Simulation summary

* AuRuC$_{2}$O$_{6}$ (No. 148): DFT-LDA mass per unit volume 6.721 g/cm³, ⟨d$_{NN}$⟩ 1.471 Å, unit-cell edge length a 4.766 Å, unit-cell edge length c 15.75 Å, mean distance d$_{avg}$ of the 6 nearest atoms from the Ru site 2.012 Å
* NiAl$_{5}$ (No. 12): EAM (force field) V/N 15 Å³/atom
* orthorhombic MgSiN2 (Pna21): HSE06+D4 calculated band gap 5.5 eV; vs measured: band gap = 5.6 eV (wurtzite-type superstructure, orthorhombic, powder, X-ray absorption and emission spectroscopy)
* TaSiC2 (P3m1), on the lattice of VSiC2: DFT-LDA calculated band gap 0.0 eV
* cuprite (Cu$_{2}$O), (001)-plane biaxial strain: +2.4%: RPBE V/N 14 Å³/atom; vs measured: unstrained Cu2O (Pn-3m): volume = 12.96 Å³/atom (diffraction)
* ordered W$_{0.5}$Mo$_{0.5}$N (No. 25): SevenNet-0 (machine-learned potential) (remark: without LO-TO splitting) highest Γ-point phonon frequency 508 1/cm
* MgZn3O4 (R3m): GGA-PBEsol electron band mass 0.18 mₑ
* ordered Hf$_{0.125}$Ti$_{0.875}$N (No. 10): PET-OMAD-S (machine-learned potential) frequency of the lowest Γ-point optical mode (negative values denote imaginary frequencies) 131.7 1/cm
* Nb$_{6}$As$_{5}$P (No. 5): PET-OMAD-S (machine-learned potential) frequency of the lowest Γ-point optical mode (negative values denote imaginary frequencies) 105.0 1/cm
* Mg7Dy10Eu3Fe4 (R3m): PBE+U V/N 27 Å³/atom
* SiO2 (P6222): WC calculated smallest direct gap 5.862 eV; vs measured: SiO2 (P42/mnm): optical gap = 8.75 eV (single crystal, 290 K, optical absorption threshold)
* Ag3PO3 (R3c): MACE-MPA-0 (machine-learned potential) C$_{44}$ 8.53 GPa, Poisson's ratio (Voigt–Reuss–Hill average) 0.404, polycrystalline longitudinal elastic wave velocity v$_{l}$ 3.680 km s⁻¹, S-wave velocity of the polycrystalline material 1.476 km s⁻¹, Debye temperature from elastic constants 206.3 K
* Ag$_{2}$I$_{3}$ (No. 167), at p = 8 GPa: GGA-PBE V/N 27 Å³/atom
* Sn$_{3}$As$_{4}$ (No. 220): LAK calculated band gap 0.4 eV
* La2NiAlO6 (C2/m): r²SCAN harmonic average of the effective mass of holes over crystal directions 2.436 mₑ, maximum atom-resolved spin moment 0.920 Bohr magnetons
* PdNi (No. 164), (0001)-plane biaxial strain: -3%: MEAM (force field) energy difference ΔE with respect to the unstrained lattice 31.85 meV per atom, ⟨σ$_{∥}$⟩ (tension positive) -14.18 GPa